Simulation summary

Compound & Space group & System & Theory & Remark & Ionization potential [eV] & observed \\
\hline
GaAlNP(11-20) surface & No. 160 & thickness t = 3.5 Å & r2SCAN & - & 4.97 & - \\
B1 zinc monoxide(001) surface & - & thickness t = 12.8 Å & HSE06@PBE & - & 6.54 & ZnO (P63mc): ionisation energy 7.92 eV \\
H$_4$NBr phase IV(110) surface & - & thickness t = 5.6 Å & PBEsol & - & 5.74 & - \\
Pb$_6$S$_5$Se(10-10) surface & No. 164 & thickness t = 3.7 Å & LAK & - & 4.67 & - \\
ordered Sc$_{0.5}$Ga$_{0.5}$N(11-20) surface & No. 156 & thickness t = 5.1 Å & SCAN & - & 4.60 & - \\
Sb2Se3 & Pnma & sheet, 4 layers & HSE06@PBE & - & 5.26 & Sb2Se3 (orthorhombic, Pbnm setting, Pnma): ionisation energy 5.13 eV ((100) face, XPS valence band edge and secondary electron cut-off) \\
GeSc$_2$SeTe$_3$(010) surface & No. 44 & thickness t = 5.7 Å & r2SCAN & - & 4.55 & - \\
Cu$_2$InAlO$_4$(11-20) surface & No. 164 & thickness t = 7.7 Å & LDA & - & 4.91 & - \\
ScAlN2 & R-3m & (11-20) surface, 6.1 Å film & PBE & - & 3.86 & - \\
Ge$_2$PBr & - & $\mathrm{I_{Br}}$ in a sheet, on 1 of 8 sublattice sites & PBEsol & doubtful & 5.29 & - \\
SnSeS & P1 & sheet, 2 layers & HSE06@PBE & doubtful & 6.84 & - \\
wurtzite beryllium monoxide(11-20) surface & No. 186 & thickness t = 13.5 Å & PW91 & - & 7.39 & - \\
ordered Si$_{0.5}$Ge$_{0.5}$(100) surface & No. 119 & 5.9 Å film with H-terminated surfaces & PBE0@PBE & - & 5.41 & - \\
GeO2 & - & (001) film, about 7 Å thick, with Si for the outermost Ge & PBEsol & - & 7.58 & - \\
ordered AlTe$_{0.5}$Se$_{0.5}$ & No. 160 & 2D sheet, 1L & r²SCAN+rVV10 & doubtful & 5.46 & - \\
cinnabar-type mercury(II) selenide(10-10) surface & No. 152 & thickness t = 6.1 Å & PBE & - & 5.25 & HgSe (F-43m): ionisation energy 5.8 eV (photoelectric threshold) \\
ordered SnS$_{0.5}$Te$_{0.5}$(11-20) surface & No. 166 & thickness t = 8.5 Å & optB88-vdW & - & 4.62 & - \\
GaAsP$_2$Se$_6$ & No. 146 & 2D sheet, 1L & optB88-vdW & - & 5.45 & - \\
ilmenite magnesium metastannate(11-20) surface & - & thickness t = 5.3 Å & r²SCAN+D3(BJ)-ATM & - & 7.11 & - \\
AgCuSnSe3 & Cm & (010) surface, 4.1 Å film & PBEsol & - & 5.13 & - \\
Al$_2$Si$_2$O$_7$(001) surface & No. 15 & thickness t = 13.2 Å & r2SCAN & - & 6.91 & - \\
ordered Mg$_{0.5}$Zn$_{0.5}$Se(11-20) surface & No. 160 & thickness t = 8.1 Å & HSE06@PBE & - & 6.58 & - \\
3R-gallium monoselenide & - & 2D sheet, 2-layer & r²SCAN+D4 & - & 5.68 & GaSe (phase not stated): ionisation energy 5.4 eV \\
ordered In$_{0.75}$Al$_{0.25}$As(010) surface & No. 8 & thickness t = 4.2 Å & HSE06@PBE & - & 5.56 & - \\